crystal & space group & case & method & remark & result & measured \\
\hline
double perovskite Ba$_{2}$ZnWO$_{6}$ & - & using the Sr$_{2}$ZnWO$_{6}$ cell parameters & DFT (PBEsol) & doubtful & directionally averaged hole effective mass (harmonic mean) 0.747 m₀ & - \\
B20 PtAl & P213 & - & DFT (PBEsol) & - & density of states N(E) averaged over approximately E$_{F}$ ± 0.2 eV 0.210 states/eV per atom; modulus of rigidity (Hill average) 80.82 GPa; E$_{Hill}$ 214.0 GPa; single-crystal elastic constant C11 318.0 GPa; single-crystal elastic constant C12 144.9 GPa; single-crystal elastic constant C44 77.23 GPa & - \\
ordered Hg$_{0.4}$Zn$_{0.6}$Te & R3m & - & rSCAN & - & theoretical bandgap energy 0.49 eV & - \\
Al$_{2}$TaC$_{2}$ & C2/m & ordered, space group C2/m & DFT (PBEsol) & - & volume 11.6 Å3/atom & - \\
Cs4Au2SbP & Amm2 & - & HSE06 hybrid DFT & - & average electron effective mass 0.48 m₀ & - \\
triclinic Ag$_{2}$Mo$_{2}$O$_{7}$ & - & (100)-plane biaxial strain: -1% & HSE06 hybrid DFT & - & theoretical E$_{g}$ (direct) 3.460 eV; E$_{strained}$ − E$_{unstrained}$ 0.365 meV atom⁻¹; direction-averaged in-plane stress σ$_{ip}$ (positive for tension) -0.473 GPa & unstrained Ag2Mo2O7 (P-1): smallest direct gap 2.71 eV (diffuse reflectance) \\
Ag$_{2}$ZnGeSe$_{2}$Te$_{2}$ & C2 & - & r2SCAN meta-GGA & - & volume 27.6 Å3/atom & - \\
Cs$_{2}$HgSe$_{2}$ & C2/m & (001)-plane biaxial strain: +1.2% & DFT (PBEsol) & - & theoretical bandgap energy 1.63 eV & Cs2HgSe2 (Pbam): optical gap 3.0 eV (at an unstated temperature, by diffuse reflectance, on a powder) \\
TaRuFeIn & F$\bar{4}$3m & - & LAK & - & theoretical E$_{g}$ (direct) 0.488 eV & - \\
VAu$_{3}$ & Pm$\bar{3}$m & - & DFT-LDA & - & volume 16.4 Å3/atom & - \\
NbCo$_{2}$Pt & P4/mmm & - & r²SCAN-L & - & theoretical bandgap energy 0.00 eV & - \\
Sr$_{6}$CSeCl$_{6}$ & P4/mmm & using the Sr$_{6}$CTeCl$_{6}$ cell parameters & DFT (PBEsol) & - & K$_{0}$ 29 GPa & - \\